| Formula | Space group | System | measured | Functional | Formation energy [eV/atom] |
|---|---|---|---|---|---|
| Be₂TeSe | No. 115 | - | - | HSE06+D3 | -0.65 |
| SrIr2Al2 | I4/mmm | no spin | - | r2SCAN | -0.75 |
| YAg | No. 221 | - | formation enthalpy -53.6 kJ/mol | r2SCAN | -0.32 |
| D019 YMg₃ | No. 194 | - | - | r2SCAN | -0.09 |
| ScPt2In | Fm-3m | - | - | r2SCAN | -1.01 |
| L12 Pt₃Sn | No. 221 | - | formation enthalpy -200 kJ/mol (give or take 0.022, at 298 K, by direct calorimetry) | r²SCAN+rVV10 | -0.41 |
| Hf₃Rh₄Hg₂ | No. 139 | - | - | r²SCAN+rVV10 | -0.69 |
| Hf2Te | C2/m | - | - | r²SCAN+rVV10 | -0.58 |
| α-platinum(IV) oxide | No. 164 | - | PtO2 (phase not stated): formation enthalpy -134 kJ/mol (298 K) | r²SCAN+rVV10 | -0.60 |
| CsPdPtGe₂ | No. 107 | - | - | r²SCAN+rVV10 | -0.23 |
| Ti₂AlSi₃ | No. 38 | - | - | r2SCAN | -0.55 |
| AcThB₂C₂ | No. 12 | - | - | r2SCAN | -0.43 |
| Li2OsO5 | R32 | - | - | r2SCAN | -1.45 |
| AgAlSeS | No. 24 | - | - | r²SCAN+D4 | -0.81 |
| europium hydride chloride (EuHCl) | No. 129 | - | - | r2SCAN | -1.78 |
| CsBaAs | No. 216 | - | - | r²SCAN+rVV10 | -0.84 |
| CaPt₃ | No. 221 | - | - | r2SCAN | -0.63 |
| Pd₂Pb₂Ge | No. 8 | - | - | r2SCAN | -0.29 |
| InZr₂SbO₈ | No. 12 | - | - | r2SCAN | -2.70 |
| RaSrNi₂Si₂ | No. 20 | - | - | r2SCAN | -0.47 |
| pyrite-type nickel diarsenide | No. 205 | - | - | r2SCAN | -0.26 |
| Sm₃Co₂In₄ | No. 174 | - | - | r2SCAN | -0.42 |
| LuCu2InO4 | P-6m2 | - | - | r2SCAN | -1.95 |
| TlGeF7 | P2/m | - | - | r²SCAN+rVV10 | -2.33 |
| CdCl2 | Pnnm | - | CdCl2 (C19, R-3m): formation enthalpy -389 kJ/mol (298 K) | r²SCAN+D4 | -1.40 |
| Na₆AuSc₅O₁₂ | No. 2 | - | - | r2SCAN | -2.69 |
| ZrRhP | No. 62 | - | - | PBEsol | -1.40 |
| NaCuO2 | C2/m | - | - | r2SCAN | -1.16 |
| sodium tetrasilicate (Na₂Si₄O₉) | No. 5 | - | - | r²SCAN+rVV10 | -2.83 |
| Ni₂ZrTe₄ | No. 164 | - | - | r²SCAN+rVV10 | -0.43 |
| NaHf₄OsBi₂ | No. 140 | - | - | r2SCAN | -0.31 |
| kyanite-type Al₂GeO₅ | No. 2 | - | - | r2SCAN | -2.76 |